Calculated properties

In the lab, SnTe (Fm-3m) shows a zone-centre TO phonon of 3.2 meV (rock salt, 4 K). PET-OMAD-S (machine-learned potential) predicts that rock-salt SnTe (remark: without LO-TO splitting) has a maximum zone-center phonon frequency (no LO-TO splitting) of 32 1/cm.
PBEsol gives LaPtSi (I4_1md, no. 109) (-0.5% (001) biaxial strain) a lowest Γ-point phonon frequency excluding acoustic modes (imaginary reported as negative) of 69.01 1/cm.
LDA gives SrTaPt (P4/nmm, no. 129) a volume of 24 Å³/atom.
r2SCAN predicts that Ag3As11 (Cm) (remark: without LO-TO splitting) has a maximum zone-center phonon frequency (no LO-TO splitting) of 271 1/cm.
PBEsol gives Cs4TlI4Cl (I4) (+0.8% uniaxial strain along [100]) an energy relative to the unstrained structure of 0.160 meV/atom and a tension-positive uniaxial stress of 0.127 GPa.
When CaTe (Fm-3m) is measured, the optical gap is 4.1 eV. HSE06 gives CaTe (P6_3/mmc, no. 194) a calculated VBM–CBM gap of 2.8 eV.
TPSS gives Sr2AlFeO6 (Fm-3m, no. 225) (remark: not the ground state) a magnetization M of 0.3 μB per atom.
LDA predicts that Al2Ga2SbAs3 (Pmm2) (+1.5% biaxial strain in the (001) plane) has a volume of 24 Å³/atom.
r2SCAN gives GeSi5C6 (P3m1) (on the lattice of SnSi5C6) a calculated lowest direct band-gap energy E_dir of 3.475 eV.
GAM predicts that Li2TlPO4 (I-42m, no. 121) has a Voigt–Reuss–Hill shear modulus of 14.40 GPa, a Young's modulus (Voigt–Reuss–Hill average) of 39.78 GPa, a single-crystal elastic constant C11 of 77.03 GPa, a single-crystal elastic constant C12 of 67.42 GPa and a single-crystal elastic constant C13 of 34.62 GPa.
rVV10 predicts that AlTeAt (P-1) has a volume of 38 Å³/atom.
HISS predicts that Sc2Ti3Ir (R-3m, no. 166) has a calculated VBM–CBM gap of 0.0 eV.
PBEsol predicts that Ga4Sb3P (P-43m) (-4.5% uniaxial strain along [111], other dimensions held) has a lowest Γ-point phonon frequency excluding acoustic modes (imaginary reported as negative) of 49.29 1/cm.
DD-r²SCANH gives MgCd4Se3S2 (C2, no. 5) a calculated VBM–CBM gap of 2.6 eV.
MACE-MPA-0 (machine-learned potential) gives HfNbBN (R3m) an E_form of -1.0 eV atom⁻¹.
PBEsol predicts that Fe2Ni2Ga (R-3m) (on the lattice of Fe2Ni2Al) has a magnetization M of 1.1 μB per atom.